Compound; Space group; System; Method; Remark; Result; observed
W3MoSi8 (tungsten molybdenum silicide); P2/m; -; MS2; -; density of states within about 0.4 eV of the Fermi energy 0.114 states/eV per atom; -
Ta2VN3; P-6; -2.25% biaxial strain in the (0001) plane; PET-OMat-S (machine-learned potential); -; "strain energy per atom 20.89 meV atom⁻¹; avg. in-plane stress (+ = tension) -14.26 GPa"; -
Li2TaNbO6 (lithium tantalum niobium oxide); R3; pressure: 3 GPa; PET-MAD-S 1.6 (machine-learned potential); -; cell volume per atom 11 A^3/atom; -
MgHgZnTe3 (magnesium mercury zinc telluride); P3m1; (0001) biaxial strain, ε = -3%; DFT (PBE); -; "strain energy per atom 13.54 meV atom⁻¹; avg. in-plane stress (+ = tension) -2.200 GPa"; -
HfZrNiP (hafnium zirconium nickel phosphide); Pm; -; MACE-MPA-0 (machine-learned potential); without LO-TO splitting; highest optical phonon frequency at Γ 321 cm^-1; -
cubic ZrN; -; -; DFT (PBEsol); -; cell volume per atom 12 A^3/atom; volume = 11.99 Å³/atom (diffraction)
Hg2Cd2S2TeSe; Pm; uniaxial strain ∥ [001]: +2.4%, transverse dimensions constant; MACE-MPA-0+D3(BJ) (machine-learned potential); -; "strain energy per atom 3.459 meV atom⁻¹; applied uniaxial stress (σ > 0 for tension) 1.589 GPa"; -
VOF3; Pnc2; +1.5% biaxial strain in the (100) plane, other dimensions held; PBE+D3(BJ); -; "average distance from each atom to its closest neighbor 1.778 Å; minimum first-shell distance around F 1.722 Å; maximum first-shell bond length around fluorine 1.915 Å"; -
CdHg2Te3; C2; -0.75% uniaxial strain along [100]; DFT (PBEsol); -; "maximum first-shell bond length around cadmium 2.909 Å; average lateral strain 0.208 %"; -
ZrHfN2Br2; -; two-dimensional crystal, uniaxial strain εyy = +6%, y in-plane and ⊥ shortest lattice vector; DFT (PBEsol); -; IP 6.3 eV; -
Ta3NbC4 (tantalum niobium carbide); Cmmm; (001) biaxial strain, ε = +3%; PW91; -; density of states within about 0.2 eV of the Fermi energy 0.343 states/eV per atom; -
antiperovskite GaCr3N; -; -; DFT-LDA; -; incompressibility 285 GPa; -
BeCdSSe; P3m1; -; DFT (PBEsol); -; E_form -0.6 eV/atom; -
RuCo3PtSi10 (ruthenium cobalt platinum silicide); Cm; pressure: 12 GPa; r2SCAN meta-GGA; -; "cell length a 12.23 Å; unit-cell parameter b 3.681 Å; unit-cell edge length c 9.276 Å; mass density 6.557 g/cm3; average distance from each atom to its closest neighbor 2.248 Å; average Pt-site bond length (8 nearest neighbors) 2.489 Å"; -
intermetallic Co2PtNi2; R-3m; (0001) biaxial strain, ε = +0.8%; DFT (PBEsol); doubtful; strain energy per atom 2.261 meV atom⁻¹; -
GeTi3O8; P3; -; DFT (PBEsol); -; "mass density 2.058 g/cm3; average distance from each atom to its closest neighbor 1.776 Å; cell length a 5.801 Å; unit-cell edge length c 9.532 Å; average Ti-site bond length (4 nearest neighbors) 1.803 Å"; -